Calculated properties

- InGaAlAs3 in P63mc: PET-OMat-S (machine-learned potential) B0 57 GPa
- VMoS2Se2 in P-6m2, at p = 1.5 GPa: DFT (LDA) magnetic moment 0.00 μB/atom
- In2SeS in Cm, Cm ordering, 50% unlike pairs: DFT (LDA) calculated bandgap 0.31 eV
- GaAlO3 in R3c, -1.5% biaxial strain parallel to (10-10): DFT-PBEsol cell length c 13.00 Å, density ρ 5.376 g/cm³, mean NN distance 1.869 Å, shortest bond length from Al to its first coordination sphere 1.851 Å, d_max from Al to its first coordination shell 1.974 Å, strain perpendicular to the (10-10) plane 1.094 %
- LiInSeTe in P3m1: DFT-PBE formation enthalpy -0.63 eV/atom
- W4S3Se5 in Cm, Cm ordering, 45% unlike pairs: r2SCAN+rVV10 (remark: doubtful: it includes the strain energy of another functional's geometry) E_rel (reference: Cm ordering, 50% unlike pairs) 0.808 meV per atom
- Bi2FeAlO6 in R3, +3% biaxial strain in (0001), no Poisson relaxation: vdW-DF-cx (remark: not the ground state) magnetic moment 0.50 μB/atom
- PdPt2 in P-3m1, cell parameters taken from PdNi2: DFT-PBEsol avg. Fermi velocity vF 4.812 10⁵ m/s, direction-averaged Drude plasma frequency 9.859 eV, basal-plane Drude plasma energy ħω_p 9.849 eV, c-axis Drude plasma frequency 9.879 eV, orientation-averaged ρλ product 3.419 10⁻¹⁶ Ω m², ρλ figure of merit for basal-plane transport 3.449 10⁻¹⁶ Ω m²
- PbGeSSe in Pmc2_1, -1.5% biaxial strain parallel to (010): LAK (remark: doubtful: it relaxed to a cell whose proportions differ from the given one's by over 8%) CBM effective mass 0.85 m₀
- Sr2TiSnO6 in I4/m, -3% biaxial strain parallel to (100): optB88-vdW strain energy per atom 24.75 meV per atom, avg. in-plane stress (+ = tension) -10.71 GPa
- ZrCo2 in Fd-3m, on the lattice of TiCo2: DFT (LDA) electronic DOS g(EF) 1.070 states/eV per atom
- ZnCrSi in C2: DFT-PBEsol calculated bandgap 0.00 eV
- W2ReO9 in Cmmm, -0.75% strain applied along the [100] axis: PET-OMAD-S (machine-learned potential) strain energy per atom 0.531 meV per atom, stress along the uniaxial loading direction (positive for tension) -1.651 GPa
- Cd2MgSe3 in P3m1, +3% strain applied along the [1-100] axis: PET-OMAD-S (machine-learned potential) strain energy per atom 3.110 meV per atom, stress along the uniaxial loading direction (positive for tension) 1.273 GPa
- Cu2GaAlO4 in P-3m1: SevenNet-l3i5 (machine-learned potential) modulus of rigidity (Hill average) 64.07 GPa, Young's modulus (Voigt–Reuss–Hill average) 170.1 GPa, elastic stiffness c11 239.1 GPa, elastic stiffness c12 80.39 GPa, elastic stiffness c13 106.0 GPa, elastic stiffness c33 508.7 GPa
- CsMnI3 in P63/mmc, -3.6% biaxial strain in the (0001) plane: DFT-PBE maximum site-projected spin moment 4.213 Bohr magnetons, strain energy per atom 9.829 meV per atom, avg. in-plane stress (+ = tension) -1.100 GPa; vs measured: unstrained CsMnI3 (P63/mmc): ordered moment = 3.7 μB (powder, for Mn, neutron diffraction)
- TiSnSe4 in P2/m: PBE+D3(BJ) mean density of states in a window of roughly ±0.2 eV centred on EF 0.290 states/eV per atom
- SnC2O6 in C222, at p = 2.5 GPa: HSE06@PBE calculated bandgap 3.67 eV
- Ti4S5Se3 in P3m1, P3m1 ordering, 10% unlike pairs: PET-MAD-S 1.6 (machine-learned potential) (remark: doubtful: it includes the strain energy of another functional's geometry) E_rel (reference: P3m1 ordering, 25% unlike pairs) 0.835 meV per atom
- InGaAl2Sb4 in P-4m2: DFT-PBE elastic stiffness c33 69.22 GPa, elastic stiffness c44 32.71 GPa, Hill-averaged Poisson ratio 0.256, Vickers hardness (empirical model) 3.952 GPa, polycrystalline longitudinal elastic wave velocity vl 4.092 km/s, isotropic aggregate VS 2.342 km/s
- Ge2N2O in Cmc2_1, -3.6% biaxial strain parallel to (100): DFT-PBEsol calculated bandgap 2.68 eV
- CuAu-ordered Ga2PAs, +1% biaxial strain in (001), no Poisson relaxation: r2SCAN+rVV10 calculated bandgap 1.42 eV; vs measured: unstrained Ga2PAs (alloy, F-43m): band gap = 2.0 eV (300 K)
- KMgFeF6 in Imma: PBE+U formation enthalpy -3.18 eV/atom
- Ag3Sn in Fm-3m: DFT-PBEsol formation enthalpy -0.01 eV/atom; vs measured: Ag3Sn (ε, Pmmn): formation enthalpy = -16.7 kJ/mol (298 K, nominal composition Ag0.744Sn0.256, tin solution calorimetry)
- CdCl2-type NiCl2: DFT (LDA) maximum site-projected spin moment 1.417 Bohr magnetons; vs measured: ordered moment = 2.11 μB (CdCl2 type, for Ni)
- CSi3 in P-4m2: MEAM (force field) atomic volume 15.2 Å³/atom
- Sr2TiRuO6 in P4/mmm: DFT (LDA) (remark: doubtful) DOS spin polarization near EF 7.97 %, maximum site-projected spin moment 0.139 Bohr magnetons
- SiGe in Amm2: hybrid DFT (HSE06) calculated min. direct gap 1.177 eV
- AgCu2Sn in F-43m: DFT-PBE formation enthalpy 0.14 eV/atom
- CdSnHg2Se4 in Pmmm, -4.5% biaxial strain parallel to (001): MACE-MPA-0 (machine-learned potential) atomic volume 24.1 Å³/atom
- SnZnS2 in P4mm: DFT (LDA) avg. Fermi velocity vF 4.329 10⁵ m/s
- Li2HfMoO6 in R3: GW (G0W0 from PBE) calculated bandgap 4.92 eV